DFT results

rhombohedral Pb₃BeS₃Se [R3m, no. 160] / PBE (remark: doubtful: it includes the strain energy of another functional's geometry) / formation enthalpy: -0.41 eV atom⁻¹
monoclinic Ge₄SSe₂Te [Pm, no. 6], uniaxially strained by +2% along [100] / PBE0@PBE / calculated min. direct gap: 1.873 eV
orthorhombic ZnMg₃S₄ [Cmmm, no. 65] / PBE+D3 / volume: 17.2 A^3/atom
trigonal SnCdSeTe [P3m1, no. 156] / PET-OMAD-S (machine-learned potential) / single-crystal elastic constant C44: 12.22 GPa / Poisson's ratio (Voigt–Reuss–Hill average): 0.402
tetragonal NiCo₄Si₁₀ [I4/m, no. 87], biaxial ε∥ = -1.5%, (001) plane / GFN1-xTB (tight binding) / volume: 13.7 A^3/atom
cubic MgGeFe₄O₈ [F4̄3m, no. 216], treated as non-magnetic / r²SCAN (remark: doubtful: it includes the strain energy of another functional's geometry) / total energy with respect to the ferromagnetically initialised solution: 1116 meV per Fe atom
orthorhombic Zr₂LaNaO₆ [Pmm2, no. 25], pressurized to 3 GPa / HSE06@PBE / calculated min. direct gap: 5.718 eV
monoclinic Mo₃TaN₄ [P2/m, no. 10] / revTPSS / density of electronic states g(E) within roughly 0.2 eV on either side of the Fermi level: 0.480 states/eV per atom
cubic Ru₃Ge [Pm3̄m, no. 221] / PBEsol / formation enthalpy: 0.21 eV atom⁻¹
beta-Si₃N₄, shear strain of +2.25% between the [0001] and [112̄0] directions / PBE / calculated min. direct gap: 4.449 eV; vs experimental value: unstrained Si3N4 (cubic spinel, Fd-3m): band gap 4.8 eV (powder, soft X-ray absorption and emission spectroscopy)
rhombohedral GeSn₃C₄ [R3m, no. 160] / PBEsol / density of electronic states g(E) within roughly 0.2 eV on either side of the Fermi level: 0.172 states/eV per atom
rhombohedral PbMgS₂ [R3m, no. 160] / WC / frequency of the lowest Γ-point optical mode (negative values denote imaginary frequencies): 28.03 cm⁻¹
SnGe7Si2 [R3m], +1.5% biaxial strain in the (0001) plane / PET-OMat-S (machine-learned potential) / volume: 24.9 A^3/atom
rhombohedral Al₆C₃N₂ [R3̄m, no. 166] / PBE / volume: 11.4 A^3/atom; vs experimental value: volume 11.08 Å³/atom (diffraction)
tetragonal AlLaGe [I4₁md, no. 109] / rev-vdW-DF2 / density of electronic states g(E) within roughly 0.2 eV on either side of the Fermi level: 0.191 states/eV per atom
monoclinic MoW₄ [C2/m, no. 12] / LAK / density of electronic states g(E) within roughly 0.2 eV on either side of the Fermi level: 0.379 states/eV per atom
tetragonal Ge₅C [I4̄m2, no. 119] / PBEsol / ρ_calc: 5.530 g/cm^3 / mean nearest-neighbor separation: 2.264 Å / lattice parameter a: 3.739 Å / c-axis length: 16.12 Å / ⟨dNN⟩ (C site, 4-fold coordination): 2.141 Å
orthorhombic SnGe₄Si [Imm2, no. 44] / GFN1-xTB (tight binding) / volume: 25.2 A^3/atom
hexagonal Pd₂Ge [P6₃/mmc, no. 194] / PBE / density of electronic states g(E) within roughly 0.2 eV on either side of the Fermi level: 0.559 states/eV per atom
CsCl-type RuTi / r²SCAN / density of electronic states g(E) within roughly 0.2 eV on either side of the Fermi level: 0.238 states/eV per atom / average vF: 6.662 10⁵ m/s
RhCo2Ni2C2 [Pbam] / PBE / magnetization M: 0.06 Bohr magnetons per atom
trigonal HgPbSSe [P3m1, no. 156] / LDA / calculated min. direct gap: 0.726 eV
monoclinic Ga₂InSb₃ [Cm, no. 8] / HSE06 (remark: doubtful: it includes the strain energy of another functional's geometry) / ΔE relative to the Cm ordered structure (44% unlike pairs): 1.560 meV atom⁻¹
orthorhombic SnMg₁₄Sb [Amm2, no. 38], (001) plane strained biaxially by -2.4%, remaining dimensions unchanged / PET-OMat-S (machine-learned potential) / E_strained − E_unstrained: 8.010 meV atom⁻¹ / mean in-plane stress σ∥ (positive = tensile): -2.476 GPa
tetragonal SnTi₂BaO₆ [P4/mmm, no. 123] / LDA (remark: doubtful) / CBM effective mass: 0.61 m₀
orthorhombic Co₃Mo₃Ta₂ [Amm2, no. 38] / PBE / distance from cobalt to the furthest atom in its first coordination sphere: 3.152 Å
monoclinic Cd₆Se₅Te [Cm, no. 8], biaxial ε∥ = -1.6%, (100) plane / LDA / calculated band gap Eg: 0.22 eV
orthorhombic Hf₂SrPbO₆ [Pmm2, no. 25] / PBEsol (remark: doubtful) / CBM effective mass: 1.09 m₀
tetragonal NbSr₂ScO₆ [P4/mmm, no. 123] / PBEsol / single-crystal elastic constant C33: 305.3 GPa / single-crystal elastic constant C44: 64.98 GPa
cubic TiO₂ [Fd3̄m, no. 227], biaxial ε∥ = -2.25%, (110) plane / PBEsol (remark: without LO-TO splitting) / highest optical phonon frequency at Γ: 1011 cm⁻¹; vs experimental value: unstrained TiO2 (rutile, P42/mnm): highest zone-centre phonon 826 cm⁻¹ (Raman)
monoclinic Pd₂Se₃S [P2₁, no. 4], uniaxially strained by +0.5% along [010] / rev-vdW-DF2 / volume: 20.8 A^3/atom
monoclinic SiGe [Cm, no. 8] / PET-OMAD-S (machine-learned potential) / volume: 21.2 A^3/atom